Computed values

Calculations on lanthanum chromium copper oxide (LaCr₄Cu₃O₁₂) in Immm, orthorhombic with PBE+U yield a magnetic moment of 0.00 μB per atom. With PET-OMAD-S (machine-learned potential), we obtain for Sn₂Ge₃Si₃ in R3m, rhombohedral a formation energy of 0.09 eV per atom. Calculations on GaB₅N₄P₂ in P3m1, trigonal with PBE+D3(BJ) yield a density of 3.137 g/cm³, a mean distance to the nearest neighbour of 1.669 Å, a lattice constant a of 2.677 Å, a lattice constant c of 20.62 Å and a mean distance from the Ga site to its 3 nearest neighbours of 1.808 Å. Calculations on Cu in Fm-3m with revPBE yield an elastic constant C44 of 74.69 GPa, a Poisson's ratio (Hill average) of 0.336, a longitudinal speed of sound in a polycrystal of 4.761 km/s, a transverse speed of sound in a polycrystal of 2.366 km/s and an elastic Debye temperature of 342.5 K. As measured, it has a C44 of 75.39 GPa (single crystal, 300 K), a Poisson's ratio of 0.34 (isotropic), a longitudinal speed of sound of 4759 m/s (fcc, bulk waves), a transverse speed of sound of 2270 m/s (298 K, rolled) and a Debye temperature of 310 K (fcc, X-ray diffraction). Calculations on Ru₄GeSn in P6̄m2, hexagonal (on the lattice of Pt4GeSn) with PBE yield a calculated band gap of 0.00 eV. With PBE, we obtain for SnGeO₄ in Pmn2₁, orthorhombic (+1.5% uniaxial strain along [100]) a calculated smallest direct gap of 0.639 eV. With HSE06@PBE, we obtain for silver tantalate in R3̄c, rhombohedral (+3% uniaxial strain along [1-100]) a calculated smallest direct gap of 3.850 eV. Calculations on potassium zinc selenide (K₆ZnSe₄) in P6₃mc, hexagonal (+1.5% biaxial strain in the (0001) plane) with r2SCAN yield a lattice constant a of 10.34 Å, a lattice constant c of 7.780 Å, a density of 2.837 g/cm³, a mean distance to the nearest neighbour of 2.949 Å, a shortest distance from Se to its first shell of neighbours of 2.526 Å and a longest distance from Se to its first shell of neighbours of 2.552 Å. Calculations on hafnium tungsten platinum silicide (Hf₂WPtSi₄) in Pm, monoclinic with PET-OMat-S (machine-learned potential) yield a bulk modulus of 159 GPa. Calculations on Zr₂CTl in P6₃/mmc, hexagonal with SevenNet-0 (machine-learned potential) yield a shear modulus (Hill average) of 39.12 GPa, a Young's modulus (Hill average) of 104.2 GPa, an elastic constant C11 of 163.4 GPa, an elastic constant C12 of 71.29 GPa, an elastic constant C13 of 78.27 GPa and an elastic constant C33 of 145.8 GPa. Calculations on GeSi₂O₆ in C2, monoclinic (+3% biaxial strain in the (001) plane) with PET-OMat-S (machine-learned potential) yield a volume of 14.3 Å³ per atom. Calculations on TaNb7P8 in P2/m with PBEsol yield a formation energy of -0.67 eV per atom.